{"formula": "MgPa2O6", "sg": "Immm", "xc": "HSE06", "formation energy per atom [eV per atom]": -3.55}
{"formula": "K₂SnSi₃O₉·H₂O", "sg": "P2₁2₁2₁", "xc": "r2SCAN, without spin-orbit coupling, over all directions", "average electron effective mass [m_e]": 0.51}
{"formula": "LaSiTe₃", "sg": "R3̄", "case": "temperature: 300", "xc": "Boltzmann equation in PET-MAD, on a structure that the potential relaxed and DFT didn't", "orientationally averaged κph at room temperature from the BTE with MLIP force constants [W m-1 K-1]": 1.33, "maximum directional lattice thermal conductivity κ_lat at room temperature (BTE with MLIP force constants) [W m-1 K-1]": 1.80, "Boltzmann-transport lattice thermal conductivity κl along the poorest-conducting direction at room temperature from a machine-learned force field [W m-1 K-1]": 0.39, "ratio of maximum to minimum directional lattice thermal conductivity at room temperature from the Boltzmann transport equation with a machine learning interatomic potential": 4.65, "κL,avg (300 K, isotopically pure, BTE, MLIP) [W m-1 K-1]": 1.35, "average phonon linewidth-to-frequency ratio at room temperature from the Boltzmann transport equation with a machine-learned interatomic potential [%]": 1.63}
{"formula": "TaWC₂", "sg": "P6̄m2", "xc": "r2SCAN", "net transport spin polarization along the majority-spin direction [%]": -1, "lowest plasma frequency ωp along any direction [eV]": 2.95, "intraband plasma frequency maximised over crystal directions [eV]": 5.15, "ρλ product [10⁻¹⁶ Ω m²]": 11.3, "(ρλ)_min (best transport axis) [10⁻¹⁶ Ω m²]": 9.1, "(ρλ)_max (worst axis) [10⁻¹⁶ Ω m²]": 22.2}
{"formula": "WSi₂", "sg": "P6₂22", "xc": "Boltzmann transport at a constant relaxation time (r2SCAN's bands fitted to HSE06's, with spin-orbit coupling)", "Fermi surface complexity factor at 600 K for a hole concentration of 10²⁰ cm⁻³": 2.9}
{"formula": "Tm₂HfN₃", "sg": "Immm", "xc": "r2SCAN", "formation energy per atom [eV per atom]": -2.09}
{"formula": "Ag3Au3In", "sg": "Imm2", "xc": "r2SCAN", "average volume per atom [Å³/atom]": 18.1}
{"formula": "Mn₅Ti₃Ge₂O₂₀", "sg": "P2/m", "xc": "r2SCAN+U", "modulus of rigidity (G) [GPa]": 131, "elastic modulus [GPa]": 334}
{"formula": "Sb5Te4", "sg": "P-3m1", "xc": "r2SCAN+D4", "modulus of rigidity (G) [GPa]": 9, "elastic modulus [GPa]": 25}
{"formula": "AlTa3N4", "sg": "Pm-3m", "xc": "r2SCAN, from the optical spectrum", "free-carrier plasma energy [eV]": 8.96}
{"formula": "CaPt₂SnO₆", "sg": "P2/m", "xc": "HSE06", "formation energy per atom [eV per atom]": -1.42}
{"formula": "ScInN₂", "sg": "R3̄m", "xc": "HSE06", "theoretical Eg (direct) [eV]": 3.75, "theoretical E_gap with SO coupling [eV]": 3.07}
{"formula": "GaGeSe", "sg": "R3̄m", "xc": "r2SCAN+D4 with independent particles and HSE06's gap, at long wavelengths", "independent-particle birefringence Δn in the long-wavelength limit": 0.074, "n(0) (IPA)": 3.02}
{"formula": "MnTiSe₂", "sg": "P6̄m2", "xc": "r2SCAN", "magnetization M [μB per atom]": 0.00}
{"formula": "LaBi₂Al₅S₁₂", "sg": "I4₁/acd", "xc": "r2SCAN", "modulus of rigidity (G) [GPa]": 35, "elastic modulus [GPa]": 91}
{"formula": "Mg₃As₂I₁₂", "sg": "P3̄", "case": "(112̄4) slab", "xc": "r2SCAN", "surface energy σ [J m⁻²]": 0.10}
{"formula": "Ba₅Nb₂O₉", "sg": "P6₃/mmc", "xc": "HSE06", "formation energy per atom [eV per atom]": -2.78}
{"formula": "K₄Cu₃O₂(BO₃)", "sg": "P2₁/m", "case": "temperature: 300", "xc": "Boltzmann equation in r2SCAN+U", "average lattice thermal conductivity at room temperature (r2SCAN+U) [W m-1 K-1]": 0.88, "lattice thermal conductivity along the least conductive direction at room temperature (BTE, r2SCAN+U) [W m-1 K-1]": 0.78, "κ_lat anisotropy ratio (max/min) at room temperature from BTE calculations using r2SCAN with a Hubbard U correction": 1.22, "mean relative phonon linewidth at room temperature (BTE, r2SCAN+U) [%]": 6.11, "relative contribution of phonon coherences to the lattice thermal conductivity at room temperature (BTE, r2SCAN+U) [%]": 33.93}
{"formula": "zircon-type YVO₄", "xc": "r2SCAN+rVV10", "average volume per atom [Å³/atom]": 13.2, "measured": "volume 13.28 Å³/atom (diffraction)"}
{"formula": "NiP₂", "sg": "Pnnm", "xc": "r2SCAN", "average volume per atom [Å³/atom]": 13.7, "measured": "NiP2 (C2/c): volume 14.59 Å³/atom (diffraction)"}
{"formula": "MgHfH4", "sg": "R-3m", "case": "spin-orbit: if heavy", "xc": "the Boltzmann equation for a metal (on r2SCAN's electron-phonon coupling, with PBEsol's spin-orbit correction)", "ρph(300 K) from r2SCAN with any SOC correction [μΩ cm]": 18.43, "phonon-limited resistivity along the most conductive direction at room temperature [μΩ cm]": 12.88, "maximum-to-minimum directional resistivity ratio": 10.27, "electron mean free path λ at room temperature (r2SCAN, with any SOC correction) [nm]": 11.3, "r2SCAN Drude scattering time τ of electrons at room temperature, including any SOC correction [fs]": 11.4, "r2SCAN square-wire resistivity ρ (w = 8 nm, T = 300 K, any SOC correction included) [μΩ cm]": 25.0}
{"formula": "Ta2NbB2", "sg": "Cmmm", "xc": "G0W0@r2SCAN", "inelastic lifetime τ of 2 eV electrons in the G0W0 approximation [fs]": 10.5, "inelastic mean free path (IMFP) of 2 eV electrons from G₀W₀ [nm]": 7.8, "inelastic mean free path (IMFP) of 5 eV electrons from G₀W₀ [nm]": 1.2, "quasihole lifetime at 2 eV from one-shot GW [fs]": 5.6, "hole IMFP at 2 eV (G0W0) [nm]": 1.8}
{"formula": "La₃Bi₂Te", "sg": "Immm", "xc": "r2SCAN", "crystal density [g cm⁻³]": 7.39, "formation energy ΔEcp relative to the most competing phases [meV per atom]": -1, "crystal binding energy relative to isolated atoms [eV per atom]": 4.62, "DOS(EF) [per eV per atom]": 0.37}
{"formula": "Rb₂MgGeO₄", "sg": "Pca2₁", "xc": "HSE06", "magnetization M [μB per atom]": 0.00}
{"formula": "Hf2GaC", "sg": "P63/mmc", "case": "spin-orbit: if heavy", "xc": "Ziman's formula (on r2SCAN's electron-phonon coupling, with PBEsol's spin-orbit correction)", "relative increase in electron-phonon resistivity with temperature at room temperature in r²SCAN (spin-orbit correction included, if any) [% per K]": 0.372}
{"formula": "TaWCN", "sg": "Pmm2", "xc": "r2SCAN", "crystal density [g cm⁻³]": 15.30, "formation energy ΔEcp relative to the most competing phases [meV per atom]": 38, "crystal binding energy relative to isolated atoms [eV per atom]": 7.81, "DOS(EF) [per eV per atom]": 0.08}
{"formula": "ε-In₂S₃", "xc": "PBEsol, with HSE06's band energies", "electron weighted mobility μw (mobility × DOS mass^(3/2)) [cm²/Vs]": 34, "mobility of electrons parallel to the crystallographic c axis [cm²/Vs]": 890}
{"formula": "TiAl₇", "sg": "P4/mmm", "xc": "r2SCAN", "average volume per atom [Å³/atom]": 15.8}
{"formula": "TlMnBr₃", "sg": "Pnma", "xc": "HSEsol", "formation energy per atom [eV per atom]": -1.13}
{"formula": "Al₂Ti₅Si₂N₁₀", "sg": "P3̄m1", "xc": "r2SCAN", "crystal density [g cm⁻³]": 4.27, "formation energy ΔEcp relative to the most competing phases [meV per atom]": 86, "crystal binding energy relative to isolated atoms [eV per atom]": 6.23, "DOS(EF) [per eV per atom]": 0.24}
{"formula": "NiPd₃O₈", "sg": "R3̄m", "case": "(0001) slab, spin-restricted", "xc": "r2SCAN", "surface energy σ [J m⁻²]": 1.52}
{"formula": "InGa₂P₃", "sg": "Imm2", "xc": "DD-r2SCANH with spin-orbit coupling", "theoretical electronic band gap [eV]": 2.25}